Formula, Symmetry, Case, Method, E_vac − E_VBM [eV], experiment
wurtzite GaP, P63mc, "(10-10) surface, 10.0 Å film", DFT (PBEsol), 5.2, GaP (F-43m): ionisation energy = 6.05 eV
zinc-blende ZnSe, F4̄3m, "(110) facet, 13.9 Å thick layer", rev-vdW-DF2, 5.8, ionisation energy = 6.82 eV ((110) face)
rhombohedral ZnHgSe₂, R3m, "(112̄0) facet, 6.2 Å thick layer", DFT (PBEsol), 5.5, -
CdZn2S2Se, I-4m2, "(100) surface, 7.9 Å film", DFT (PBEsol), 5.8, -